First-principles data

Within PBEsol, As1 In3 P2 in Cm (-2% (001) biaxial strain) is found to have a calculated direct gap Eg,dir of 0.204 eV. Within LDA, m-zirconium(IV) oxide (+2% strain along the [001] axis, no transverse cell relaxation) is found to have a calculated band gap of 3.57 eV. Experiment gives unstrained ZrO2 (P21/c) a band gap of 5.5 eV. olivine-type magnesium thioaluminate (+2.25% biaxial (010) strain at constant perpendicular cell length) was studied in PBEsol, where its ΔE vs. the undeformed cell equals 9.703 meV atom⁻¹ and its average of the two in-plane principal stresses (tension taken as positive) equals 3.526 GPa. Within PBEsol, face-centered cubic gold is found to have a K0 of 177 GPa. In experiments on it, the bulk modulus is 173 GPa (fcc, 293 K, adiabatic, from elastic moduli). Within PBE, Al2 B1 Ga1 N4 in Pm is found to have a harmonic mean of the directional hole effective masses of 0.691 m₀. Ag1 Se1 Tl1 in P4/mmm (at p = 15 GPa) was studied in WC, where its density of states N(E) averaged over approximately EF ± 0.2 eV equals 0.356 states/eV per atom. As6 Re4 S3 in R3m (uniaxially strained by +2% along [112̄0]) was studied in PBEsol (remark: doubtful), where its density of states N(E) averaged over approximately EF ± 0.4 eV equals 0.107 states/eV per atom. lithium indate in P4₁2₁2 was studied in PBEsol, where its formation energy per atom equals -1.72 eV atom⁻¹. SbB7N8 in Amm2 was studied in GFN1-xTB (tight binding), where its density of states N(E) averaged over approximately EF ± 0.4 eV equals 0.229 states/eV per atom. Within PBE, Cd3P2 in Pn-3m (remark: doubtful) is found to have a density of states N(E) averaged over approximately EF ± 0.2 eV of 0.109 states/eV per atom. pyrophanite (manganese metatitanate) ([11̄00], [112̄0] shear strain component = +1.12%) was studied in PET-OMat-S (machine-learned potential), where its ΔE vs. the undeformed cell equals 0.320 meV atom⁻¹ and its σ_shear equals 0.804 GPa. Within LDA, Mn2 Ti1 in P6₃/mmc (-1.5% (0001) biaxial strain) is found to have an atomic volume of 11.6 Å³ per atom. Measurements on unstrained Mn2 Ti1 (P63/mmc) find a volume of 13.38 Å³/atom (diffraction). ordered Zr₀.₅Ti₀.₅S₂ in P3̄m1 was studied in HSE06 (remark: doubtful: the step to a band edge, which was taken from another method's bands, may not hold here), where its calculated direct gap Eg,dir equals 1.073 eV. spinel MgGa2O4 in Fd-3m was studied in mBJ, where its CBM effective mass equals 0.39 m₀. Cl2 K1 P1 Pb2 in P6̄m2 was studied in PBEsol, where its length of lattice vector a equals 4.107 angstrom, its c-axis lattice parameter equals 11.56 angstrom, its crystal density equals 5.461 g/cm³, its average nearest-neighbor distance ⟨dNN⟩ equals 2.992 angstrom, its minimum first-shell distance around Cl equals 3.073 angstrom and its distance from chlorine to the furthest atom in its first coordination sphere equals 3.191 angstrom. Within PET-OMat-S+D3(BJ) (machine-learned potential), Al1 B1 N1 P1 in P6̄m2 (-1% (0001) biaxial strain) is found to have an atomic volume of 13.8 Å³ per atom. Within MACE-MPA-0 (machine-learned potential), Hf4 N7 Zr3 in R3̄m (uniaxially strained by -0.5% along [0001]) is found to have an atomic volume of 11.9 Å³ per atom. Al1 In2 N4 Sc1 in Pm (lattice parameters set to In₂GaAlN₄ values) was studied in PBEsol, where its average nearest-neighbor distance ⟨dNN⟩ equals 1.971 angstrom and its average Sc-site bond length (4 nearest neighbors) equals 2.058 angstrom. Within GW (G₀W₀@LDA), cubic hafnium(IV) oxide in Fm3̄m is found to have a calculated band gap of 5.52 eV. In experiments on HfO2 (P21/c), the band gap is 5.9 eV. Within mBJ, CdMnS2 in Cm is found to have a total magnetic moment per atom of 1.25 μB per atom. ordered Cs₀.₅Li₁.₅S in P3̄m1 was studied in WC, where its atomic volume equals 31.3 Å³ per atom. Within r2SCAN, Ag1 W1 in Cmmm is found to have a density of states N(E) averaged over approximately EF ± 0.2 eV of 0.653 states/eV per atom and an average Fermi velocity of 5.968 10⁵ m/s. C3 Si2 Ti1 in P3m1 was studied in PBEsol, where its formation energy per atom equals 0.43 eV atom⁻¹. Ag4 Au1 Cu1 Sn2 in Amm2 was studied in LDA, where its formation energy per atom equals 0.00 eV atom⁻¹.